Computed values

Crystal; Space group; experiment; Theory; Remark; Result
Li₃S₆SmTb₂; C2/m; -; HSE06 hybrid DFT; 4f levels left out; computed direct band gap 3.26 eV
C₁₅H₁₇NO₅S₂; P2₁; -; HSE06 hybrid DFT; -; "computed direct band gap 3.21 eV; bandgap calculated with spin–orbit coupling (SOC) 3.20 eV"
GaPaV2O8; Cmmm; -; HSE06 hybrid DFT; -; "computed direct band gap 3.02 eV; bandgap calculated with spin–orbit coupling (SOC) 2.99 eV"
ordered Cs₀.₅Rb₁.₅AgP; Pm; -; HSE06 hybrid DFT; -; "computed direct band gap 1.69 eV; bandgap calculated with spin–orbit coupling (SOC) 1.69 eV"
Br₈H₂MoTl; P1̄; -; r²SCAN+U+rVV10; -; "computed direct band gap 0.73 eV; bandgap calculated with spin–orbit coupling (SOC) 0.12 eV"
F₁₁NiPt₂; Ibam; -; HSE06 hybrid DFT; -; computed direct band gap 0.20 eV
MnS₃TiTl; Cmcm; -; HSE06 hybrid DFT; -; computed direct band gap 1.36 eV
trirutile NiO₆Sb₂; -; NiO6Sb2 (tetragonal trirutile, P42/mnm): band gap = 3.2 eV (powder, nanostructure, UV-vis absorption); HSE06 hybrid DFT; -; "computed direct band gap 2.85 eV; bandgap calculated with spin–orbit coupling (SOC) 2.85 eV"